crystal  symmetry  case  functional  remark  highest zone-center phonon frequency [cm⁻¹]  experimental value
Sc5InN6  Pmmm  -  r2SCAN meta-GGA  without LO-TO splitting  648  -
MgAu₂ZnAl  P3m1, No. 156  -  DFT (PBEsol)  without LO-TO splitting  311  -
MgTiCuZn  F4̄3m, No. 216  at 10 GPa  DFT (PBEsol)  without LO-TO splitting  330  -
Li₃Cl₂At  Imm2, No. 44  -  DFT (PBEsol)  without LO-TO splitting  379  -
K3OI  Pm-3m  -  N12  without LO-TO splitting  197  -
Cs₂Ba₂AsSb  P4mm, No. 99  at 0.5 GPa  DFT (PBEsol)  without LO-TO splitting  122  -
HgCd2S2Se  R3m  -  DFT-LDA  without LO-TO splitting  289  -
Pt₄S₃Se₅  P3m1, No. 156  +3% biaxial strain in the (0001) plane  rVV10  without LO-TO splitting  277  -
ZrMoSiGe  Pmm2, No. 25  -  PET-OMAD-S (machine-learned potential)  doubtful: it relaxed to a cell whose proportions differ from the given one's by over 8%; without LO-TO splitting  407  -
HfTiLi2  P4mm  -  MACE-MPA-0 (machine-learned potential)  without LO-TO splitting  310  -
Ti₅Cu  Cmmm, No. 65  -  PET-OMat-S (machine-learned potential)  without LO-TO splitting  260  -
Ga₃Al₂N₄P  Cm, No. 8  -1% biaxial strain in the (010) plane  r2SCAN meta-GGA  without LO-TO splitting  711  -
TlTeS  Cmcm  at 4.5 GPa  MACE-MPA-0 (machine-learned potential)  without LO-TO splitting  183  -
FeSi-type RuSi  P2₁3, No. 198  -  r2SCAN meta-GGA  without LO-TO splitting  447  -
GaN  R3m, No. 160  +0.8% biaxial strain in the (0001) plane  r2SCAN meta-GGA  without LO-TO splitting  717  unstrained GaN (F-43m): highest zone-centre phonon 552 cm⁻¹
Sr₂AgAu₄Sb₃  P4̄m2, No. 115  -  DFT (PBEsol)  without LO-TO splitting  183  -
Ru₂Ag  P6̄m2, No. 187  -  DFT (PBEsol)  without LO-TO splitting  291  -
CaAs₂S₄  R3̄m, No. 166  -  rev-vdW-DF2  without LO-TO splitting  314  -
ScBiO₃  Cc, No. 9  +3% biaxial strain in the (001) plane, other dimensions held  r2SCAN meta-GGA  without LO-TO splitting  625  -
NaBHfO₄  I4̄, No. 82  on the lattice of NaBTiO4  DFT (PBEsol)  without LO-TO splitting  939  -
MgCdZn₂O₄  Pmm2, No. 25  -  PET-OMAD-S+D3(BJ) (machine-learned potential)  without LO-TO splitting  561  -
CsCl-type RuAl  -  +0.75% biaxial strain in the (110) plane  vdW-DF3-opt2  without LO-TO splitting  316  -
Ca₆Te₂S₃Se  C2, No. 5  on the lattice of Sr6Te2S3Se  DFT (PBEsol)  without LO-TO splitting  219  -
TaNbPt₂S₆Se₂  Cm, No. 8  -4.5% biaxial strain in the (001) plane, other dimensions held  r2SCAN+D3(BJ)  without LO-TO splitting  422  -
Cs3Rb2LiSb2  R-3m  -  DFT (PBEsol)  without LO-TO splitting  448  -
Mo₃WN₄  P6̄m2, No. 187  +1.6% uniaxial strain along [11-20], other dimensions held  PET-OMat-S (machine-learned potential)  without LO-TO splitting  588  -
BiSeBr  P2₁/m, No. 11  -  PET-MAD-S 1.6+D3(BJ) (machine-learned potential)  without LO-TO splitting  181  BiSeBr (Pnma): highest zone-centre phonon 180 cm⁻¹ (film, Raman)
SbAlSe₃  R3m, No. 160  -  MACE-MPA-0+D3(BJ) (machine-learned potential)  without LO-TO splitting  304  -
Bi₄SOSe₂Cl₄  Cm, No. 8  +4.5% uniaxial strain along [001], other dimensions held  r2SCAN+D3(BJ)  without LO-TO splitting  487  -
Sr2CdI6  P-31m  -  HSE06+D3  without LO-TO splitting  137  -
Ga₂Se₂Te  Immm, No. 71  -  DFT (PBEsol)  without LO-TO splitting  218  -
Mg₂Hg₂ZnS₅  R3m, No. 160  -  PET-OMat-S (machine-learned potential)  without LO-TO splitting  366  -